Computed values

r²SCAN+D3(BJ) predicts that CaZnOS (P63mc) (+1.5% uniaxial strain along [11-20], other dimensions held) has a calculated direct band gap of 3.372 eV. When unstrained CaZnOS (P63mc) is measured, the band gap is 3.7 eV (experimental value quoted from Sambrook et al. 2007).

GGA-PBEsol predicts that wolframite-type ScTaO₄ ([100] axis strained uniaxially by +2%) has a calculated direct band gap of 4.107 eV.

r²SCAN gives CdBe4S2Se3 (Imm2) (+3% uniaxial strain along [010], other dimensions held) a calculated direct band gap of 2.663 eV.

HSE predicts that monoclinic CdInGaSe₂Te₂ (#5) has a calculated direct band gap of 1.768 eV.